We ran DFT-PBEsol on MnFe (P4/mmm, no. 123) (remark: doubtful) and found that its volume is 10 Å³ per atom. We ran DFT-PBEsol on a neutral gallium interstitial in Mo4GaSe4S4 (Cm, no. 8) (26-atom supercell, elemental reference states) and found that its formation energy is 1.9 eV. When CuAl7 (C2/m, no. 12) is calculated with DFT-PBEsol, the lattice parameter a is 9.698 Å, the b-axis lattice constant is 5.623 Å and the unit-cell edge length c is 4.801 Å. When GaP (F-43m) is measured, the band gap is 2.24 eV (sphalerite, 298 K). We ran GW (G0W0 from PBE) on zinc-blende GaP (F-43m) and found that its theoretical band gap E_g is 2.0 eV. When a (111)-oriented surface of MoIr3 (Pm-3m, no. 221) (6.7 Å slab) is calculated with PET-MAD-S 1.6 (machine-learned potential), the γ_surf is 2.7 J/m². When a (010)-oriented surface of Y2ScInN4 (Cm, no. 8) (6.8 Å slab) is calculated with DFT-PBE, the γ_surf is 1.9 J/m². When a substitutional niobium impurity at the tantalum site in M'-YTaO4 (1 in every 4 substituted) is calculated with DFT-PBEsol, the lattice parameter a is 5.102 Å, the b-axis lattice constant is 5.414 Å, the unit-cell edge length c is 5.285 Å, the average distance from the impurity site to the 6 nearest atoms is 2.021 Å and the ΔV/V (per-atom volumes) is -0.195 %. We ran DFT-PBEsol on SrCu2As2 (I4/mmm, no. 139) and found that its volume is 18 Å³ per atom. When a thin (10-10)-oriented layer of PdTe2 (thickness ≈ 11 Å, I substituted for the outermost Te) is calculated with DFT-PBEsol, the density of states within about 0.2 eV of the Fermi energy is 0.295 states/eV per atom. We ran DFT-PBE on a neutral Ga-on-Al antisite (site 2 of 6) in GaAl6As7 (Cm) (42-atom cell, from the pure elements) and found that its formation energy is 0.3 eV. In the lab, MgO (Fm-3m) shows a surface energy of 1.2 J/m² (single crystal, solid-vapour). We ran DFT-PBE on a (110)-oriented surface of rock-salt MgO (4.5 Å slab) and found that its γ_surf is 2.3 J/m². We ran DFT (r2SCAN) on a substitutional bromine impurity at the selenium site (site 2 of 3) in PtSeTe (Cm, no. 8) (1 in every 9 substituted) and found that its density of states within about 0.4 eV of the Fermi energy is 0.358 states/eV per atom. When a sheet of WSeTe (Pm) (1 layer) is calculated with r²SCAN+D3(BJ), the cleavage energy E_cl is 0.4 J/m². When the (010) surface of CdBiS2Br (C2/m) (4.0 Å film) is calculated with DFT (LDA), the VBM depth below vacuum is 6.4 eV. We ran DFT-PBEsol on AsP3Nb4O16 (P1, no. 1) and found that its formation energy referenced to the Pna21 phases of AsNbO4 and PNbO4 is -3.074 meV/atom. When O substituting for N (site 3 of 4) in YSc7N8 (C2/m) (6.25% O) is calculated with DFT-PBEsol, the density of states within about 0.4 eV of the Fermi energy is 0.075 states/eV per atom. As measured, Mn2RuSi (F-43m) has a = 5.826 Å. When inverse Heusler Mn2RuSi (F-43m) is calculated with DFT-PBEsol (remark: doubtful), the lattice parameter a is 5.729 Å, the crystallographic density D_x is 8.442 g/cm³, the average nearest-neighbor distance is 2.481 Å and the mean interatomic distance between silicon and its 8 nearest neighbouring atoms is 2.481 Å. When a (110)-oriented surface of B2 AgCd (7.0 Å slab) is calculated with DFT-PBEsol (remark: doubtful), the density of states within about 0.2 eV of the Fermi energy is 0.368 states/eV per atom. We ran rev-vdW-DF2 on SnGeSb4S3Te5 (Pm) and found that its formation energy referenced to the Pm phases of Ge2Sb4S3Te5 and Sn2Sb4S3Te5 is 8.019 meV/atom. We ran DFT-PBE on a neutral germanium vacancy (site 1 of 3) in Ge3Si5 (P3m1, no. 156) (32-site supercell) (remark: doubtful) and found that its M_tot per cell is 0.107 Bohr magnetons and its maximum atom-resolved spin moment is 0.025 Bohr magnetons. When a (001)-oriented surface of Ir2Al9 (P2_1/c, no. 14) (4.4 Å slab) is calculated with DFT-PBE, the work function φ is 4.4 eV. When a (100)-oriented surface of tetragonal YC2 (5.4 Å slab) is calculated with DFT (LDA), the work function φ is 3.6 eV. In experiments on ZnSe (P63mc), the band gap is 2.87 eV (single crystal, 15 K, optical transmission). When wurtzite ZnSe (P6_3mc, no. 186) is calculated with HSE06@PBE, the theoretical band gap E_g is 2.4 eV. We ran DFT (LDA) on an ultrathin sheet of NbSSe (P3m1, no. 156) (1 monolayer) and found that its density of states within about 0.2 eV of the Fermi energy is 0.682 states/eV per atom.